Sc4Au3Sn (R-3m) by r2SCAN => a-axis lattice constant 4.809 angstrom, c lattice constant 24.43 angstrom, crystal density 9.054 g/cm³, mean nearest-neighbour distance 2.869 angstrom, min. internuclear distance 2.780 angstrom
Y-Zn-Al compound Y₄ZnAl, film, in (101) orientation,, about 10 Å thick by PBEsol => a-axis lattice constant 3.512 angstrom, b lattice parameter 12.91 angstrom, mean nearest-neighbour distance 3.034 angstrom, vertical distance between the top and bottom atoms 8.835 angstrom
HoTiGe (P4/nmm) by PBEsol => a-axis lattice constant 4.017 angstrom, c lattice constant 7.603 angstrom, crystal density 7.728 g/cm³, mean nearest-neighbour distance 2.790 angstrom, min. internuclear distance 2.713 angstrom; vs lab value: a = 4.015, c = 7.557 Å (diffraction)
Ti2Nb5Mo (I4/mmm), Ta substituting for Nb (14-fold site), 1 in 20 by r2SCAN => a-axis lattice constant 4.615 angstrom, c lattice constant 13.09 angstrom, ⟨d_NN⟩ (dopant site, 14-fold coordination) 3.016 angstrom, lattice volume change on a per-atom basis 0.019 %
W-Ni-Al compound WNiAl₂ (#225), Cu_Ni defect, 1 in 8 by r2SCAN => a-axis lattice constant 6.021 angstrom, ⟨d_NN⟩ (dopant site, 8-fold coordination) 2.655 angstrom, lattice volume change on a per-atom basis 0.427 %
enargite-type copper thiophosphate, Sb_S defect (site 2 of 3), 12.5% Sb by r2SCAN => a-axis lattice constant 7.193 angstrom, b lattice parameter 6.442 angstrom, c lattice constant 6.203 angstrom, ⟨d_NN⟩ (dopant site, 4-fold coordination) 2.500 angstrom, lattice volume change on a per-atom basis 4.794 %
La₆NO₅ (#12) by r2SCAN => a-axis lattice constant 6.329 angstrom, b lattice parameter 10.97 angstrom, c lattice constant 6.343 angstrom
hafnium vanadium tantalum carbide (Hf₂VTa₂C₅) (#8) by r2SCAN => a-axis lattice constant 5.492 angstrom, b lattice parameter 3.174 angstrom, c lattice constant 12.98 angstrom, crystal density 12.30 g/cm³, mean nearest-neighbour distance 2.218 angstrom, average distance between Hf and its 6 nearest neighbours 2.283 angstrom
Nb6SnS8 (P-3) by PBEsol => a-axis lattice constant 9.470 angstrom, c lattice constant 3.357 angstrom
Zn₂InPN₄ (#31), Zr_In defect, 1 in 4 by r2SCAN => a-axis lattice constant 6.475 angstrom, b lattice parameter 5.493 angstrom, c lattice constant 5.208 angstrom, ⟨d_NN⟩ (dopant site, 4-fold coordination) 2.148 angstrom, lattice volume change on a per-atom basis 0.623 %
O1-NiO2 (P-3m1), Ir substituting for Ni, 1 in 9 by r2SCAN+D3(BJ) => a-axis lattice constant 2.824 angstrom, c lattice constant 4.319 angstrom, ⟨d_NN⟩ (dopant site, 6-fold coordination) 1.975 angstrom, lattice volume change on a per-atom basis 2.310 %
chromium cobalt gallium oxide (Cr₂CoGaO₆) (#146), Cd_Co defect, 1 in 4 by r2SCAN (remark: doubtful: the cells may be in different spin or electronic states, so their differences needn't come from the stated change) => a-axis lattice constant 5.014 angstrom, c lattice constant 13.49 angstrom, lattice volume change on a per-atom basis 0.679 %